Simulation summary

1. SrNiSn2Ge [I4mm], neutral Ni-on-Ge antisite, 25-atom cell: r²SCAN average outward displacement of the defect's nearest neighbors -0.080 Å, largest displacement of a host atom 0.080 Å
2. Co7Pd4Ni3 [#156], Zn_Co center (site 1 of 7), 14.3% Zn: HSE near-Fermi-level density of states (DOS, window half-width ≈ 0.4 eV) 0.313 states/eV per atom, spin polarisation in the vicinity of the Fermi level -22.93 %, net spin magnetisation per cell 16.21 Bohr magnetons, maximum site-projected spin moment 2.340 Bohr magnetons
3. SnB2O3F2 [#157], Al_Sn center, 1 in 8: HISS theoretical width of the largest electronic gap close to E_F 3.566 eV, theoretical energy gap between occupied and unoccupied states 3.566 eV, net spin magnetisation per cell 1 Bohr magnetons, maximum site-projected spin moment 0.198 Bohr magnetons [experiment: undoped SnB2O3F2 (P31m): band gap = 5.1 eV (powder, UV-vis reflectance)]
4. NbW3Mo2 [#123], (110) facet, 8.9 Å film: GGA-PBEsol work function φ 4.73 eV